rhombohedral Ca$_2$N (space group No. 166) was studied in HSE06+D3, where its lattice constant a equals 3.542 Å and its lattice constant c equals 18.692 Å. In experiments on Ca2N (R-3m), a = 3.624, c = 19.1 Å (powder diffraction).
YAuGe (space group P63mc) was studied in B3LYP, where its lattice constant a equals 4.489 Å and its lattice constant c equals 7.510 Å. In the lab, YAuGe (P63mc) shows a = 4.406, c = 7.301 Å (single crystal, 295 K, single-crystal X-ray diffraction).
Within HSEsol, Heusler Ni2HfAl (space group Fm-3m) is found to have a lattice constant a of 6.003 Å. In experiments on Ni2HfAl (Fm-3m), a = 6.08 Å.
phenakite (Be$_2$SiO$_4$) was studied in r2SCAN+D4, where its lattice constant a equals 12.432 Å and its lattice constant c equals 8.222 Å. In the lab, it shows a = 12.472, c = 8.253 Å.
Within B3LYP, kagome metal CsTi$_3$Bi$_5$ is found to have a lattice constant a of 5.830 Å and a lattice constant c of 10.401 Å.
orthorhombic Pb$_4$V$_2$O$_4$(Se$_2$O$_5$)(SeO$_3$)$_4$ (space group No. 43) was studied in r2SCAN+D4, where its lattice constant a equals 12.277 Å, its lattice constant b equals 24.702 Å and its lattice constant c equals 12.969 Å. Experiment gives it a = 12.215, b = 25.029, c = 13.015 Å (296 K, diffraction, on the paper's own axes).
PbCl2-type SnCl$_2$ was studied in r²SCAN, where its lattice constant a equals 8.023 Å, its lattice constant b equals 4.308 Å and its lattice constant c equals 9.612 Å. In the lab, it shows a = 7.793, b = 4.43, c = 9.207 Å (diffraction, on the paper's own axes).
hexagonal Bi$_3$(TeO$_6$)(BO$_3$) (space group No. 173) was studied in HSE, where its lattice constant a equals 8.824 Å and its lattice constant c equals 5.904 Å. Experimentally, Bi3(TeO6)(BO3) (P63) has a = 8.751, c = 5.898 Å (293 K, diffraction).
Within revPBE, hexagonal Laves phase ZrAl$_2$ is found to have a lattice constant a of 5.323 Å and a lattice constant c of 8.805 Å. Experimentally, it has a = 5.275, c = 8.736 Å (C14).
monoclinic InSb$_2$S$_4$Cl (space group No. 12) was studied in vdW-DF3-opt2, where its lattice constant a equals 19.845 Å, its lattice constant b equals 3.873 Å, its lattice constant c equals 11.421 Å and its cell angle β equals 118.36 degrees. Experiment gives it a = 19.877, b = 3.852, c = 11.484 Å (293 K, X-ray diffraction, on the paper's own axes).
Within revPBE, A15 V3Si (space group Pm-3n) is found to have a lattice constant a of 4.725 Å. In experiments on V3Si (Pm-3n), a = 4.71 Å (A15, Cr3Si type).
Within PBE0, tetragonal YAu$_2$ (space group No. 139) is found to have a lattice constant a of 3.722 Å and a lattice constant c of 9.036 Å. Experimentally, it has a = 3.691, c = 8.959 Å (MoSi2 type).
cubic NdB$_6$ (space group No. 221) was studied in r²SCAN, where its lattice constant a equals 4.129 Å. Experiment gives it a = 4.126 Å (CaB6 type, single crystal, X-ray diffraction).
rhombohedral S (space group No. 148) was studied in GGA-PBE (remark: it relaxed far from the starting structure), where its lattice constant a equals 10.996 Å and its lattice constant c equals 5.722 Å. As measured, it has a = 10.818, c = 4.28 Å (diffraction).
Within rVV10, chalcopyrite AgAlS2 (space group I-42d) is found to have a lattice constant a of 5.776 Å and a lattice constant c of 10.453 Å. When it is measured, a = 5.707, c = 10.28 Å (chalcopyrite, 298 K).
thiospinel FeCr$_2$S$_4$ was studied in r2SCAN0, where its lattice constant a equals 10.057 Å. As measured, FeCr2S4 (Fd-3m) has a = 9.966 Å (daubreeite, spinel type, 298 K, X-ray diffraction).